Calculated properties

Crystal & Space group & Case & observed & Theory & Result \\
\hline
α-LaC$_{2}$ & - & -1.2% biaxial strain in the (001) plane & unstrained LaC2 (I4/mmm): volume = 16.95 Å³/atom (diffraction) & GGA-PBEsol & cell volume per atom 16.1 Å³ per atom \\
cooperite (PtS) & - & at 16 GPa & PtS (P42/mmc) at ambient pressure: volume = 18.36 Å³/atom (diffraction) & GGA-PBEsol & cell volume per atom 16.6 Å³ per atom \\
rutile SnO2 & P42/mnm & +3% biaxial strain in the (001) plane & SnO2 (P42/mnm): band gap = 3.5 eV (n-type electrode) & GW (G0W0@PBE) & computed E$_{g}$ (direct) 1.914 eV \\
rhombohedral Al$_{2}$PSb & R$\bar{3}$m, rhombohedral & - & - & GGA-PBEsol & formation energy -0.17 eV per atom \\
fluorite-type SrCl$_{2}$ & Fm$\bar{3}$m, cubic & +1% biaxial strain in the (110) plane & unstrained SrCl2 (Fm-3m): band gap = 7.5 eV & GW (G0W0@PBE) & computed E$_{g}$ (direct) 8.041 eV \\
α-quartz SiO$_{2}$ & - & +1.2% biaxial strain in the (0001) plane & unstrained SiO2 (quartz, P3121): band gap = 9.0 eV (approximate) & HSE06@PBE & computed energy gap 7.61 eV \\
cubic intermetallic AuIn$_{2}$ & Fm$\bar{3}$m, cubic & -3% biaxial strain in the (001) plane, other dimensions held & unstrained AuIn2 (Fm-3m): band gap = 0 eV (a metal, no gap) & r²SCAN & computed energy gap 0.00 eV \\
tetragonal gallium aluminum nitride (Ga$_{2}$AlN$_{3}$) & I$\bar{4}$m2, tetragonal & on the lattice of In2AlN3 & - & r²SCAN & m$_{e}$* 0.13 mₑ \\
cubic intermetallic Ba$_{3}$Sr & Fm$\bar{3}$m, cubic & - & - & PBE+D3 & computed energy gap 0.00 eV \\
CdSe & P63/mmc & - & - & MACE-MPA-0 (machine-learned potential) & relative energy vs. the wurtzite polymorph 185.6 meV atom⁻¹ \\
LiGa & Fd-3m & - & - & LDA (VWN) & computed energy gap 0.00 eV \\
tetragonal intermetallic WMo & P4/nmm, tetragonal & - & - & GGA-PBEsol & cell volume per atom 15.5 Å³ per atom \\